{"formula": "Al3PN2", "sg": "P3m1", "xc": "PBEsol", "volume [Å³/atom]": 13.2}
{"formula": "Ag", "sg": "Im-3m", "xc": "PBE+D3(BJ)", "volume [Å³/atom]": 17.0, "experimental value": "Ag (Fm-3m): volume 16.87 Å³/atom (diffraction)"}
{"formula": "monoclinic ZrO2", "sg": "P21/c", "xc": "PBEsol", "volume [Å³/atom]": 11.6, "experimental value": "volume 11.72 Å³/atom (diffraction)"}
{"formula": "ordered Sn0.5Ge0.5", "sg": "P-3m1", "xc": "PET-OMat-S (machine-learned potential)", "volume [Å³/atom]": 30.4}
{"formula": "B20 CoSi", "sg": "P213", "xc": "PBEsol", "volume [Å³/atom]": 10.6}
{"formula": "C2SiTi", "sg": "P3m1", "case": "ε_[0001] = -2%, uniaxial", "xc": "LDA", "volume [Å³/atom]": 11.1}
{"formula": "CO4Zr", "sg": "I41/amd", "xc": "LDA", "volume [Å³/atom]": 9.1}
{"formula": "cuprite Cu2O", "case": "ε_[001] = +1%, uniaxial", "xc": "PBE+D3(BJ)", "volume [Å³/atom]": 13.1, "experimental value": "unstrained Cu2O (Pn-3m): volume 12.96 Å³/atom (diffraction)"}
{"formula": "cubic AlSb", "xc": "PET-OMat-S+D3(BJ) (machine-learned potential)", "volume [Å³/atom]": 29.1, "experimental value": "volume 28.86 Å³/atom (diffraction)"}
{"formula": "alpha-Ta", "case": "ε_biax = +0.75% in the (001) plane", "xc": "PBEsol", "volume [Å³/atom]": 17.8, "experimental value": "unstrained Ta (Im-3m): volume 18.01 Å³/atom (diffraction)"}
{"formula": "antiperovskite InNSc3", "sg": "Pm-3m", "xc": "r2SCAN", "volume [Å³/atom]": 17.7, "experimental value": "volume 17.60 Å³/atom (diffraction)"}
{"formula": "ordered Ga0.5Al0.5P", "sg": "P3m1", "case": "ε_biax = +1% in the (0001) plane", "xc": "PET-OMat-S+D3(BJ) (machine-learned potential)", "volume [Å³/atom]": 20.6}
{"formula": "GeSiC2", "sg": "P-6m2", "xc": "r2SCAN+D3(BJ)", "volume [Å³/atom]": 15.0}
{"formula": "wurtzite AlN", "sg": "P63mc", "case": "at 4.5 GPa", "xc": "MEAM (force field)", "volume [Å³/atom]": 10.3, "experimental value": "AlN (P63mc) at ambient pressure: volume 10.43 Å³/atom (diffraction)"}
{"formula": "Al2LiPd", "sg": "Fm-3m", "xc": "PET-OMAD-S (machine-learned potential)", "volume [Å³/atom]": 13.8, "experimental value": "volume 13.81 Å³/atom (diffraction)"}
{"formula": "Al2InSc", "sg": "P4/mmm", "xc": "PET-OMAD-S (machine-learned potential)", "volume [Å³/atom]": 18.5}